With PET-OMat-S (machine-learned potential), we obtain for HfTiSi4 (Amm2) a volume of 15 Å³ per atom.
Calculations on t-HfO₂ with r²SCAN yield a volume of 11 Å³ per atom. Measurements on HfO2 (P21/c) find a volume of 11.53 Å³/atom (diffraction).